First-principles data

Compound  Space group  Case  Theory  Remark  Result  measured
RuCoSi2  P21  (100) surface, 4.6 Å film  PBE  -  magnetization M 0.08 μB per atom  -
GST-124  #160  nanosheet, 1 layer  rev-vdW-DF2  doubtful  electron affinity 4.95 eV  -
S1 Se3 Sn1 Zr1  #8  nanosheet, 1 layer  LDA  doubtful  electron work function 5.98 eV  -
NiSiAs  F-43m  (110) surface, 5.9 Å film  revPBE  -  electronic density of states near the Fermi level (within about 0.2 eV) 0.403 states/eV per atom  -
Mo1 Ta1 W1  #38  (010) surface, 9.0 Å film  PBEsol  -  electron work function 4.74 eV  -
Ag1 Hf2 N3  #166  -  PBEsol  -  theoretical direct gap Eg,dir 1.922 eV  -
magnesium germanium nitride  #166  (11-20) surface, 4.4 Å film  PBE  -  electron work function 4.19 eV  -
aluminium arsenide  -  -  PBE+D3  -  VRH shear modulus G 39.99 GPa; Hill Young's modulus EH 100.7 GPa; elastic stiffness coefficient c11 105.5 GPa; elastic stiffness coefficient c12 51.93 GPa; elastic stiffness coefficient c44 52.34 GPa; Voigt-Reuss-Hill Poisson ratio ν_VRH 0.259  shear modulus = 44 GPa, Young's modulus = 116 GPa, C11 = 119.3 GPa (zinc blende, 300 K), C12 = 57 GPa (zincblende, 298 K), C44 = 57.2 GPa (zinc blende, 300 K), Poisson's ratio = 0.27
SnCSi4  Cm  -  PBEsol  -  electronic density of states near the Fermi level (within about 0.4 eV) 0.186 states/eV per atom  -
cadmium dichloride  #166  nanosheet, 1 layer  PBE+D3(BJ)  -  heat of formation -1.13 eV per atom  -
Ag1 F4 Y1  #166  -  PBE  without LO-TO splitting  highest Γ-point phonon frequency 416 cm^-1  -
Ag  Fm-3m  (001) surface, 6.1 Å film  PBEsol  -  electronic density of states near the Fermi level (within about 0.2 eV) 0.343 states/eV per atom  -
C15 TaCo2  -  palladium-on-cobalt substitution, 1 in 16  PBE  -  unit-cell parameter a 6.767 Å; avg. dopant–NN distance (6 neighbors) 2.468 Å; relative change in mean atomic volume 1.850 %  -
Pb1 S2 Sn1  #12  -  PET-OMat-S (machine-learned potential)  -  volume 26.0 A^3/atom  -
rhombohedral molybdenum(IV) sulfide  -  nanosheet, 3 layers  LDA  -  cleaving energy 0.33 J/m^2  -
Cs2NaLiSiO4  P1  -  MACE-MPA-0 (machine-learned potential)  -  heat of formation -2.19 eV per atom  -
Sb1 Sc1 Te3  -  lead-on-scandium substitution in a sheet, 1 in 4  PBEsol  doubtful  total spin magnetic moment of the cell 0.313 μB; highest spin moment of any atom 0.027 μB  -
Cu2Sb  -  (001) film, about 12 Å thick  PBE  -  electron work function 4.55 eV  -
Se2 Ta1 Te2 W1  #156  -  rev-vdW-DF2  doubtful: the average over energy may be far from the value at the Fermi level itself, and can even change the other way  electronic density of states near the Fermi level (within about 0.4 eV) 0.434 states/eV per atom  -
Cs2 I6 Na1 Sc1  #225  -  PBE  -  theoretical energy band gap 2.19 eV  optical gap = 3.1 eV (powder, diffuse reflectance)
Co6 Ti1 W1  #123  zirconium-on-titanium substitution, 1 in 4  PBE  -  electronic density of states near the Fermi level (within about 0.4 eV) 1.085 states/eV per atom  -
Cl4 Mg1 Zn1  #10  nanosheet, 2 layers  PBE+D3(BJ)  -  VBM depth below vacuum 7.87 eV  -
NiAs-type nickel bismuthide  -  (11-20) surface, 6.2 Å film  r2SCAN  -  electron work function 4.41 eV  -
Cs2 Se3  #36  (100) surface, 8.1 Å film  PBE  -  VBM depth below vacuum 4.36 eV  -
Mo1 Se8 Ta3  #1  neutral vacancy on the tantalum sublattice (site 1 of 3), 24-atom cell  PBE+D3(BJ)  -  average displacement of first-nearest-neighbor atoms away from the defect site 0.010 Å; largest displacement magnitude among host-lattice atoms 0.105 Å  -
Al4Se3S  P3m1  Ge substituting for Al (site 2 of 4), 1 in 16  rVV10  -  substitutional energy 1.77 eV  -
Al2MnCu  P4/mmm  Ni substituting for Cu, 1 in 8  PBEsol  doubtful: the average over energy may be far from the value at the Fermi level itself, and can even change the other way  electronic density of states near the Fermi level (within about 0.4 eV) 0.478 states/eV per atom; spin polarization around the Fermi energy -24.34 %  -
Ti2BC  P21/m  (100) surface, 13.1 Å film  LDA  -  electronic density of states near the Fermi level (within about 0.2 eV) 0.296 states/eV per atom  -
GeSi7  R3  -  MS2  -  electronic density of states near the Fermi level (within about 0.4 eV) 0.069 states/eV per atom  -
Ge5 Si1  #156  (11-20) surface, 4.0 Å film, hydrogen-capped  PBE  -  electron affinity 3.09 eV  -
zirconium(IV) selenide  #14  -  r2SCAN+D3(BJ)  -  heat of formation -1.49 eV per atom  -
HfZr2TiN4  P2/m  S substituting for N (next to 2 Hf, 1 Ti and 3 Zr), 6.25% S  r2SCAN  -  electronic density of states near the Fermi level (within about 0.4 eV) 0.368 states/eV per atom  -